{"compound": "chalcopyrite copper gallium diselenide(102)", "method": "r²SCAN+rVV10", "surface energy [J/m2]": 0.62}
{"compound": "Ca3NF3", "space_group": "Pm-3m", "method": "an estimate of Ce³⁺'s light (r²SCAN+U ΔSCF and a learned potential's force constants, scaled to measurement)", "estimated energy of Ce³⁺'s 5d-4f emission [eV]": 1.72}
{"compound": "In2Ge2O7", "space_group": "Fd-3m", "measured": "In2Ge2O7 (C2/m): band gap 4.43 eV", "method": "HSE06", "calculated band gap [eV]": 3.06}
{"compound": "V5O12", "space_group": "P-1", "method": "r²SCAN+U", "largest atomic moment [μB]": 0.70, "magnetisation [T]": 0.00, "lead of parallel spins over the best other order [meV per magnetic atom]": -2}